Simulation summary

formula; symmetry; system; theory; remark; result; expt.
NbSbCl; R3m, no. 160; -; PBE+D3(BJ); -; "density 6.226 g/cm³; mean distance to the nearest neighbour 2.661 Å; lattice constant a 3.166 Å; lattice constant c 23.06 Å; mean distance from the Sb site to its 3 nearest neighbours 2.975 Å"; -
Ni4SiGe3; Pm; -1% uniaxial strain along [010]; DFT (PBEsol); -; volume 12.8 Å³/atom; -
GeSb2Te4; I-4m2, no. 119; -; DFT (PBE); -; lowest optical phonon at the zone centre (negative if imaginary) -110.4 cm⁻¹; -
Ga2AlSbN2As2; P3m1, no. 156; -; RPBE+D3; -; density of states within about 0.2 eV of the Fermi level 0.210 states/eV per atom; -
NbCrAlC; P6_3mc, no. 186; -; PET-OMat-S (machine-learned potential); -; volume 13.1 Å³/atom; -
antifluorite Li2Te; -; at 4 GPa; r2SCAN meta-GGA; without LO-TO splitting; top optical phonon 348 cm-1; -
Rb5AgTe3; P-62m, no. 189; at 1 GPa; r2SCAN meta-GGA; doubtful; hole mass (harmonic mean over directions) 2.027 m_e; -
PtPdSi2; P2_1/m, no. 11; -; DFT-LDA; -; energy of formation -0.69 eV/atom; -
CoNiGeSi; P4mm, no. 99; +1.5% biaxial strain in the (100) plane; DFT (PBEsol); -; volume 11.9 Å³/atom; -
Cs2SbCl6; I4_1/amd, no. 141; -4.5% biaxial strain in the (100) plane; DFT (PBEsol); -; volume 29.1 Å³/atom; -
Na2Hg2CSe; P-6m2, no. 187; -; vdW-DF-cx; doubtful: it relaxed to a cell whose proportions differ from the given one's by over 8%; density of states within about 0.2 eV of the Fermi level 0.354 states/eV per atom; -
Be5Hf; P6/mmm; -; DFT (PBE); -; density of states within about 0.2 eV of the Fermi level 0.227 states/eV per atom; -
FeCl3; -; two-dimensional crystal; DFT (PBE); not the ground state; "mean distance to the nearest neighbour 2.403 Å; height between the outermost atoms 2.762 Å; lattice constant a 6.193 Å; mean distance from the Fe site to its 6 nearest neighbours 2.403 Å"; -
Li2HfO3; C2/m, no. 12; -; DFT-LDA; -; "lowest optical phonon at the zone centre (negative if imaginary) 231.4 cm⁻¹; mean electronic relative permittivity 3.801; long-wavelength refractive index (mean over directions) 1.950"; -
Sn4S4Se3Te; P3m1, no. 156; +1% uniaxial strain along [11-20]; PBE+D3(BJ); -; volume 24.7 Å³/atom; -
GaAl2P3; I-4m2, no. 119; +2% biaxial strain in the (100) plane, other dimensions held; DFT (PBEsol); -; static permittivity 11.6; -
Al2Se2ClBr; Pmm2, no. 25; -2.4% biaxial strain in the (001) plane; PBE0; -; computed smallest direct gap 2.861 eV; -
Sc5BN6; R32, no. 155; -; DFT (PBEsol); -; mean electron mass 0.96 m_e; -
β-Sn3N4; P6_3/m, no. 176; -; DFT (PBE); -; energy of formation 0.44 eV/atom; -
Pb2BiNbO6; Amm2, no. 38; -1% biaxial strain in the (010) plane; r2SCAN meta-GGA; -; mean electron mass 0.60 m_e; -
LiO; P-62m, no. 189; -; PBEsol+D3; -; computed smallest direct gap 2.744 eV; LiO (P63/mmc): optical gap 3.0 eV (powder, 295 K, UV/Vis diffuse reflectance)
Cd4Se2STe; Pmm2, no. 25; -1.5% uniaxial strain along [100]; PET-OMAD-S (machine-learned potential); -; "energy relative to the unstrained cell 0.908 meV/atom; uniaxial stress, positive in tension -0.658 GPa"; -
TiSi4C5; I-4m2, no. 119; -; vdW-DF-C09; -; hole mass (harmonic mean over directions) 0.621 m_e; -
Os; P63/mmc; +1% uniaxial strain along [11-20]; DFT-LDA; -; volume 13.8 Å³/atom; unstrained Os (P63/mmc): volume 13.98 Å³/atom (diffraction)
Ti4Nb2C3N3; Pm, no. 6; -; PW91; -; density of states within about 0.4 eV of the Fermi level 0.338 states/eV per atom; -
ZnN4H8Br2; C2/m, no. 12; +1% biaxial strain in the (001) plane; DFT-LDA; doubtful; hole mass (harmonic mean over directions) 1.341 m_e; -
A15 Mo3Si; Pm-3n; +1.5% shear strain between [110] and [001]; DFT (PBEsol); -; "mean distance to the nearest neighbour 2.501 Å; shortest distance from Mo to its first shell of neighbours 2.432 Å; longest distance from Mo to its first shell of neighbours 2.999 Å"; -
rock-salt HfN; Fm-3m, no. 225; -; DFT (PBEsol); without LO-TO splitting; top optical phonon 511 cm-1; -
Ga4PAs3; P3m1; at 4.5 GPa; GW (G0W0@PBE); -; computed smallest direct gap 1.387 eV; Ga4PAs3 (alloy, F-43m): band gap 1.72 eV (film, photoluminescence)
ordered GaP0.5As0.5; P3m1, no. 156; -; GW (G0W0@PBEsol); -; computed band gap 1.72 eV; GaP0.5As0.5 (alloy, F-43m): band gap 2.05 eV
CrFeIr4Ge2; R-3m, no. 166; -; DFT (PBE); -; "density of states within about 0.2 eV of the Fermi level 0.807 states/eV per atom; spin polarisation near the Fermi level 9.36 %; largest spin moment on one atom 2.989 μB"; -
Ta3Nb2C5; C2/m; -2.4% biaxial strain in the (010) plane; DFT (PBEsol); -; "density of states within about 0.2 eV of the Fermi level 0.316 states/eV per atom; energy relative to the unstrained cell 29.40 meV/atom; mean in-plane stress, positive in tension -18.03 GPa"; -